{"formula": "Li₂Cu₂Co₅O₁₀", "sg": "P3̄m1, trigonal", "case": "compare: mixture", "xc": "RPBE", "GGA-RPBE atomic volume [A^3/atom]": 10.05, "ΔEf (RPBE) [eV/atom]": -0.992, "maximum local magnetic moment (RPBE) [μB]": 0.35}
{"formula": "CaCu2S2", "sg": "I41/amd", "case": "compare: structure", "xc": "RPBE", "GGA-RPBE atomic volume [A^3/atom]": 21.25, "ΔEf (RPBE) [eV/atom]": -0.876}
{"formula": "Th₅Si₃N", "sg": "P6₃/mcm, hexagonal", "case": "compare: mixture", "xc": "RPBE", "GGA-RPBE atomic volume [A^3/atom]": 24.08, "ΔEf (RPBE) [eV/atom]": -0.787}
{"formula": "HfCo₃B₂", "sg": "P6/mmm, hexagonal", "case": "compare: mixture", "xc": "RPBE", "GGA-RPBE atomic volume [A^3/atom]": 10.45, "ΔEf (RPBE) [eV/atom]": -0.543, "experiment": "volume = 10.27 Å³/atom (diffraction)"}
{"formula": "Pd₃Sb", "sg": "Fm3̄m, cubic", "case": "compare: mixture", "xc": "RPBE", "GGA-RPBE atomic volume [A^3/atom]": 17.13, "ΔEf (RPBE) [eV/atom]": -0.343}
{"formula": "Ti₆Nb₇Mo₃Cu₂", "sg": "P4mm, tetragonal", "case": "compare: mixture", "xc": "RPBE", "GGA-RPBE atomic volume [A^3/atom]": 16.98, "ΔEf (RPBE) [eV/atom]": -0.046}
{"formula": "cubic Laves phase LaPt₂", "case": "compare: elements", "xc": "RPBE", "GGA-RPBE atomic volume [A^3/atom]": 20.69, "ΔEf (RPBE) [eV/atom]": -1.060, "experiment": "volume = 19.58 Å³/atom (diffraction)"}
{"formula": "Li₂MnO₂", "sg": "P3̄m1, trigonal", "case": "compare: mixture", "xc": "RPBE", "GGA-RPBE atomic volume [A^3/atom]": 9.73, "ΔEf (RPBE) [eV/atom]": -1.521, "maximum local magnetic moment (RPBE) [μB]": 4.17, "experiment": "volume = 9.38 Å³/atom (diffraction)"}
{"formula": "Rh₂As", "sg": "Pnma, orthorhombic", "case": "compare: structure", "xc": "RPBE", "GGA-RPBE atomic volume [A^3/atom]": 14.93, "ΔEf (RPBE) [eV/atom]": -0.338}
{"formula": "Ba₃Er₂O₆", "sg": "R3̄c, rhombohedral", "case": "compare: mixture", "xc": "RPBE", "remark": "4f levels left out", "GGA-RPBE atomic volume [A^3/atom]": 18.72, "ΔEf (RPBE) [eV/atom]": -2.842}
{"formula": "beta-PdBi₂", "case": "compare: structure", "xc": "RPBE", "GGA-RPBE atomic volume [A^3/atom]": 26.31, "ΔEf (RPBE) [eV/atom]": -0.196, "experiment": "volume = 24.46 Å³/atom (diffraction)"}
{"formula": "TaOs₃SiB", "sg": "P6̄2m, hexagonal", "case": "compare: mixture", "xc": "RPBE", "GGA-RPBE atomic volume [A^3/atom]": 13.11, "ΔEf (RPBE) [eV/atom]": -0.396}
{"formula": "Y2SbAs", "sg": "R-3m", "case": "compare: mixture", "xc": "RPBE", "GGA-RPBE atomic volume [A^3/atom]": 27.92, "ΔEf (RPBE) [eV/atom]": -1.318}
{"formula": "Br₂O₃", "sg": "P1, triclinic", "case": "compare: elements", "xc": "RPBE", "GGA-RPBE atomic volume [A^3/atom]": 32.03, "ΔEf (RPBE) [eV/atom]": 0.312}
{"formula": "Ta₂NiSi₂", "sg": "Immm, orthorhombic", "case": "compare: mixture", "xc": "RPBE", "GGA-RPBE atomic volume [A^3/atom]": 14.45, "ΔEf (RPBE) [eV/atom]": -0.632}
{"formula": "BiCuSeCl₂", "sg": "Pnma, orthorhombic", "case": "compare: mixture", "xc": "RPBE", "GGA-RPBE atomic volume [A^3/atom]": 31.79, "ΔEf (RPBE) [eV/atom]": -0.552}
{"formula": "LiPtAl₂", "sg": "Fm3̄m, cubic", "case": "compare: mixture", "xc": "RPBE", "GGA-RPBE atomic volume [A^3/atom]": 14.40, "ΔEf (RPBE) [eV/atom]": -0.802, "experiment": "volume = 13.44 Å³/atom (diffraction)"}
{"formula": "MAX-phase Ti₂GaC", "case": "compare: mixture", "xc": "RPBE", "GGA-RPBE atomic volume [A^3/atom]": 14.12, "ΔEf (RPBE) [eV/atom]": -0.739}
{"formula": "Sr₂ThO₄", "sg": "Pbam, orthorhombic", "case": "compare: mixture", "xc": "RPBE", "GGA-RPBE atomic volume [A^3/atom]": 17.92, "ΔEf (RPBE) [eV/atom]": -3.045}
{"formula": "Li₂BaCl₄", "sg": "I4̄2m, tetragonal", "case": "compare: mixture", "xc": "RPBE", "GGA-RPBE atomic volume [A^3/atom]": 29.00, "ΔEf (RPBE) [eV/atom]": -1.988}
{"formula": "BaMo3O3N2", "sg": "P-4m2", "case": "compare: mixture", "xc": "RPBE", "GGA-RPBE atomic volume [A^3/atom]": 12.87, "ΔEf (RPBE) [eV/atom]": -1.303, "maximum local magnetic moment (RPBE) [μB]": 0.41}
{"formula": "YPtAl", "sg": "P6̄2m, hexagonal", "case": "compare: structure", "xc": "RPBE", "GGA-RPBE atomic volume [A^3/atom]": 20.38, "ΔEf (RPBE) [eV/atom]": -1.118}
{"formula": "MgRh₂H₆", "sg": "I4/mmm, tetragonal", "case": "compare: mixture", "xc": "RPBE", "GGA-RPBE atomic volume [A^3/atom]": 11.13, "ΔEf (RPBE) [eV/atom]": -0.008}
{"formula": "GdGaAl", "sg": "P6̄m2, hexagonal", "case": "compare: mixture", "xc": "RPBE", "GGA-RPBE atomic volume [A^3/atom]": 22.66, "ΔEf (RPBE) [eV/atom]": -0.548, "maximum local magnetic moment (RPBE) [μB]": 7.07}